How well do first-principles methods describe Lu5Ge3 (P63/mcm)?

Lattice constant a. Calculations give 8.225 Å with vdW-DF3-opt2, 8.184 Å with PBEsol, 8.292 Å with PBE0, 8.293 Å with PBE, 8.197 Å with vdW-DF-cx, 8.37 Å with RPBE, 8.296 Å with HSE06, 8.242 Å with r2SCAN, 8.092 Å with LDA, 8.233 Å with rev-vdW-DF2, 8.22 Å with HSEsol, 8.226 Å with r²SCAN+D4, 8.198 Å with MS2 and 8.372 Å with BLYP. Experiment gives 8.24 Å (hexagonal).

Lattice constant c. Calculations give 6.226 Å with PBE0, 6.217 Å with PBE, 6.089 Å with revPBE+D3, 6.028 Å with LDA, 6.114 Å with MS2, 6.117 Å with vdW-DF-cx, 6.273 Å with revPBE, 6.189 Å with r2SCAN, 6.159 Å with rev-vdW-DF2, 6.234 Å with HSE06, 6.107 Å with PBEsol, 6.344 Å with BLYP, 6.151 Å with r²SCAN+rVV10 and 6.159 Å with HSEsol. In the lab it is 6.17 Å (hexagonal).

Formation energy. Calculations give -0.797 eV/atom with rev-vdW-DF2, -0.771 eV/atom with PBE, -0.833 eV/atom with LDA, -0.752 eV/atom with revPBE, -0.84 eV/atom with SCAN, -0.901 eV/atom with HSEsol, -0.952 eV/atom with HSE06+D3, -0.871 eV/atom with r2SCAN, -0.825 eV/atom with PBEsol, -0.863 eV/atom with PBE0, -0.841 eV/atom with OFR2, -0.684 eV/atom with BLYP, -0.828 eV/atom with PBE+D3 and -0.86 eV/atom with HSE06. In the lab it is -744.8 kJ/mol, or -0.9649 eV/atom (formation enthalpy, 298.15 K).